First-principles data

Hf3TeSe2S3 in Cmc21, No. 36 was studied in r2SCAN+rVV10, where its formation energy equals -1.57 eV/atom.
Within hybrid DFT (HSE06), BiSI in I41md, No. 109 is found to have a calculated least direct gap of 2.70 eV. Experimentally, BiSI (Pnma) has a smallest direct gap of 1.63 eV (room-temperature photoluminescence peak).
BeNaSb in P63/mmc, No. 194 was studied in hybrid DFT (HSE06), where its volume equals 23.1 Å³/atom. In the lab, it shows a volume of 23.10 Å³/atom (diffraction).
Within DFT (r2SCAN), AcNaO2 in Pnma, No. 62 is found to have an electronic permittivity by r2SCAN of 3.51.
TcLi2Br6 in P-31m, No. 162 (double counting: following, kelvin: 600) was studied in PBEsol+DMFT at 600 K, paramagnetic, where its gap of the paramagnet by DMFT equals 1.2 eV, its paramagnet's largest lasting local moment along one axis by DMFT equals 2.8 μB and its largest instantaneous local moment along one axis by DMFT equals 3.01 μB.
Dy2Sr3O6 in R-3c, No. 167 was studied in hybrid DFT (HSE06), where its density equals 6.46 g/cm³ and its energy above competing phases equals 116 meV/atom.
Within r2SCAN+rVV10, K2LiAs3Te3O18 in P321 is found to have a formation energy of -1.43 eV/atom.
Mo4TcGeB2 in I4/mcm was studied in DFT (r2SCAN), where its formation energy equals -0.28 eV/atom.
pyrite-type NiSe2 in Pa-3, No. 205 was studied in DFT (r2SCAN), where its density equals 6.55 g/cm³ and its cohesive energy equals 3.56 eV/atom. When it is measured, the density is 6.7948 g/cm³ (300 K).
SmN in P63mc, No. 186 was studied in DFT (PBE) (remark: 4f moments left out), where its magnetic moment equals 0.00 μB/atom. When SmN (Fm-3m) is measured, the net moment is 0.0175 μB/atom (roughly, with spin and orbital parts nearly cancelling).
Within hybrid DFT (HSE06), LiLa(CO3)2 in C2/c is found to have a calculated band gap of 6.95 eV.
Pt3Br2Cl4 in Immm, No. 71 was studied in rev-vdW-DF2, where its density equals 6.65 g/cm³ and its energy above competing phases equals 72 meV/atom.
PdAgO3 in Cmmm, No. 65 was studied in DFT (r2SCAN), where its formation energy equals -0.36 eV/atom.
NaB3O5 in P1, No. 1 was studied in DFT (r2SCAN), where its shear modulus equals 27 GPa and its Young's modulus equals 69 GPa.
HfMgF6 in Fm-3m, No. 225 was studied in an optimally tuned hybrid with spin-orbit coupling, where its calculated band gap equals 13.35 eV.
SnCsCl3 in P63mc, No. 186 was studied in DFT (PBE), where its magnetic moment equals 0.00 μB/atom.